Simulation summary

Within DFT-PBE, the (110) surface of diamond cubic Si (Fd-3m) (9.6 Å film, hydrogen-capped) is found to have an electron affinity of 3.67 eV.

monoclinic WReS₄ (Cm) was studied in PBE+D3(BJ), where its ΔE_f equals -0.66 eV per atom.

A neutral vacancy on the C sublattice in 3C-carborundum (54-site supercell, μ_Si at the Si-rich limit) was studied in DFT-PBE, where its formation energy E_f equals 3.91 eV.

Within PBE+D3, Sr2OI2 (Ibam) (remark: doubtful) is found to have a reciprocal of the direction-averaged inverse hole effective mass of 1.022 m_e.

The (010) facet of monoclinic ordered In₀.₅Ga₀.₅N (Cm) (slab thickness = 8.4 Å) was studied in RPBE, where its electron affinity equals 4.46 eV.

Within DFT-PBE, the (100) surface of Li3AgCl3Br (I4mm) (7.8 Å film) is found to have an E_vac − E_VBM of 5.95 eV.

tetragonal ordered Hf₀.₂₅Zr₀.₂₅Ti₀.₅O₂ (I-4) was studied in DFT (LDA) (remark: doubtful: it includes the strain energy of another functional's geometry), where its ΔE_f equals -3.64 eV per atom.

Within DFT-HSE06, the (100) facet of orthorhombic PbCdS₂ (Pmn2₁) (slab thickness = 7.7 Å) is found to have a calculated E_g^dir of 2.423 eV.

Within DFT-PBE, rhombohedral Sc₂AlBiO₆ (R3) is found to have an excess enthalpy over a mechanical mixture of R3 Sc₃BiO₆ and R3 Al₃BiO₆ of -8.424 meV atom⁻¹.

Neutral antisite Cd on the Zn sublattice (site 1 of 2) in monoclinic ordered Mg₀.₄Cd₀.₂Zn₀.₄O (Cm) (30-atom supercell, referenced to the pure elements) was studied in DFT-r2SCAN, where its formation energy E_f equals 1.10 eV.

monoclinic ThPd₄Al₈ (C2/m) was studied in DFT-PBEsol, where its density of states within about 0.4 eV of the Fermi energy equals 0.342 states/eV per atom.

Within DFT-PBEsol, a Ge atom occupying an Al lattice site (site 2 of 2) in monoclinic ordered In₀.₂₅Ga₀.₂₅Al₀.₅N (Pm) (Ge doping level: 25%) is found to have a lattice constant a of 5.298 Å, a cell length b of 3.234 Å, a cell parameter along the c axis of 5.660 Å, an average of the 4 shortest interatomic distances from the doping site of 1.931 Å and a lattice volume change on a per-atom basis of 2.548 %.

Within DFT-PBE, the (110) facet of chalcopyrite zinc germanium diarsenide (I-42d) (slab thickness = 6.1 Å) is found to have a calculated band gap of 0.17 eV. When bulk ZnGeAs2 (I-42d) is measured, the band gap is 1.15 eV.

A sheet of PbSnBr4 was studied in rSCAN, where its E_vac − E_VBM equals 6.74 eV.

An ultrathin sheet of BiSbSeTe₂ was studied in DFT-HSE06 (remark: doubtful), where its E_vac − E_VBM equals 5.38 eV.

Within DFT-PBEsol, the (10-10) facet of trigonal HfZr₂N₃ (P-3m1) (slab thickness = 11.1 Å) is found to have a density of states within about 0.2 eV of the Fermi energy of 0.388 states/eV per atom.

Within DFT-PBEsol, the (10-10) facet of wurtzite gallium mononitride (P6₃mc) (slab thickness = 13.8 Å) is found to have an average nearest-neighbor distance ⟨d_NN⟩ of 1.902 Å, a distance between the top and bottom atomic planes of the slab of 11.91 Å and a minimum interatomic distance of 1.812 Å.

The (010) facet of orthorhombic nickel monosilicide (Pmmn) (slab thickness = 16.4 Å) was studied in DFT-PBEsol, where its density of states within about 0.2 eV of the Fermi energy equals 0.305 states/eV per atom.

Within DFT-PBEsol, the (101) facet of tetragonal germanium(IV) oxide (slab thickness = 9.6 Å) (remark: doubtful: it includes the strain energy of another functional's geometry) is found to have a surface energy of 1.61 J m⁻².

An ultrathin sheet of rhombohedral GeSb₂SeTe₃ (R3m) (1L nanosheet) was studied in HSE06@PBE, where its calculated band gap equals 1.10 eV.

Within DFT-PBEsol, an ultrathin sheet of InGa₂Al₃Te₆ (remark: doubtful) is found to have an E_vac − E_VBM of 5.00 eV.

Within DFT (LDA), an ultrathin sheet of 3R-niobium(IV) selenide (R3m) (2-layer-thick film) (remark: doubtful: the result may have an error that comes from the set-up or the analysis) is found to have a workfunction of 5.84 eV. Experiment gives NbSe2 (P63/mmc) a work function of 5.9 eV.

trigonal HfNbAlC (P-3m1) was studied in PET-OMAD-S (machine-learned potential), where its volume equals 15.3 Å3/atom.

Within HSE06@PBE, the (11-20) facet of trigonal Pb₃SSeTe (P3m1) (slab thickness = 8.7 Å) is found to have an electron affinity of 3.48 eV.